DFT results

C-type Gd₂O₃ | r2SCAN+rVV10 | theoretical direct gap Eg^dir: 3.88 eV; vs experiment: Gd2O3 (C2/m): optical gap = 5.1 eV (roughly, at an unstated temperature, by electron energy-loss spectroscopy, on a thinned polycrystal)
weissbergite (TlSbS₂) (P1̄, triclinic) | r2SCAN+D4 | lattice parameter a: 6.213 angstrom | b lattice parameter: 6.404 angstrom | c: 11.885 angstrom | α: 100.67 degrees | lattice angle β: 98.66 degrees | unit-cell parameter γ: 104.28 degrees; vs experiment: a = 6.123, b = 6.293, c = 11.838 Å (on the paper's own axes)
orthorhombic GdFeO₃ | DFT (PBEsol) (remark: the highest of several in any direction) | long-wavelength LO phonon frequency ωLO: 551 1/cm
ferroelectric LiNbO3 (R3c) | BLYP | formation enthalpy: -2.74 eV/atom; vs experiment: formation enthalpy = -1365.2 kJ/mol (hexagonal, 298 K)
rutile-type CoF₂ | HSE06 hybrid DFT | theoretical E_gap: 5.03 eV
alpha-NiS (P6₃/mmc, hexagonal) | r2SCAN0 | Ni spin moment: 1.58 μ_B; vs experiment: ordered moment = 1.5 μB (for Ni, just below the first-order magnetic transition)
cubic perovskite TlMnCl₃ (Pm3̄m, cubic) | MS2 | Mn spin moment: 4.34 μ_B; vs experiment: TlMnCl3 (phase not stated): ordered moment = 4.7 μB (for Mn, 4.2 K, neutron diffraction)
B1 LiCl | HSEsol | theoretical direct gap Eg^dir: 7.83 eV; vs experiment: band gap = 9.5 eV (approximate, exciton absorption not clearly separated, optical absorption)
kyawthuite (BiSbO₄) | RPBE | static relative permittivity: 20.2; vs experiment: static permittivity = 20.1 (powder, dielectric measurement at 1 MHz)
GaN | r2SCAN meta-GGA | incompressibility: 197 GPa; vs experiment: bulk modulus = 210 GPa (wurtzite, 300 K, adiabatic, from the measured elastic constants)
cubic Co₂VGa (Fm3̄m, cubic) | OFR2 | lattice parameter a: 5.691 angstrom; vs experiment: a = 5.779 Å
rock-salt RbBr (Fm3̄m, cubic) | r2SCAN meta-GGA | maximum Gamma-point phonon wavenumber with the LO-TO correction: 124 1/cm | long-wavelength LO phonon frequency ωLO: 124 1/cm; vs experiment: zone-centre LO phonon = 130 cm⁻¹ (NaCl structure, 80 K, inelastic neutron scattering)
β-NaBH₄ (P4₂/nmc, tetragonal) | r2SCAN0 | shear modulus of a randomly oriented polycrystal: 12.3 GPa | isotropic modulus of elasticity E: 31.2 GPa | Poisson's ratio (polycrystalline average): 0.269
tetragonal BiOCl (P4/nmm) | HSE06+D3 | volume: 18.0 Å³/atom; vs experiment: volume = 18.49 Å³/atom (293 K, diffraction)
CsCl-type CsI (Pm3̄m, cubic) | HSE06 hybrid DFT | Γ-point TO mode frequency: 48.2 1/cm; vs experiment: zone-centre TO phonon = 63.71 cm⁻¹
CaMgSiO₄ olivine | revTPSS | incompressibility: 104 GPa; vs experiment: bulk modulus = 113 GPa (monticellite, single crystal, pressure derivative assumed 4, static compression XRD)
calomel (HgCl), at the r2SCAN+rVV10 geometry | G₀W₀@HSE06 | theoretical E_gap: 4.25 eV; vs experiment: band gap = 3.5 eV
rock-salt EuSe | vdW-DF3-opt2 (remark: without LO-TO splitting) | ω_max(Γ): 147 1/cm; vs experiment: zone-centre TO phonon = 127 cm⁻¹ (face centered cubic)
scheelite-type BaWO₄ (I4₁/a, tetragonal) | MS2 | theoretical E_gap: 5.06 eV
hexagonal Nd₃Ni₁₃B₂ (P6/mmm, hexagonal) | LAK (remark: in its own antiferromagnetic order; 4f moments left out) | net spin moment: 0.00 μB/atom; vs experiment: Nd3Ni13B2 (phase not stated): saturation moment per atom = 0.381 μB (4.2 K, at 9 T)
zircon-type HoPO₄ | LAK | elastic modulus C33: 375 GPa | elastic modulus C44: 75.5 GPa | elastic modulus C66: 18.8 GPa
layered perovskite Sr₂Nb₂O₇ (Cmc2₁, orthorhombic) | DFT-LDA | lattice parameter a: 3.925 angstrom | b lattice parameter: 26.506 angstrom | c: 5.618 angstrom; vs experiment: a = 3.933, b = 26.726, c = 5.683 Å (on the paper's own axes)
hexagonal YbAgGe (P6̄2m, hexagonal) | HSE06+D3 | net spin moment: 0.00 μB/atom
monoclinic Cu₂SnS₃ (Cc, monoclinic) | r2SCAN+rVV10 | cohesive energy: 3.92 eV/atom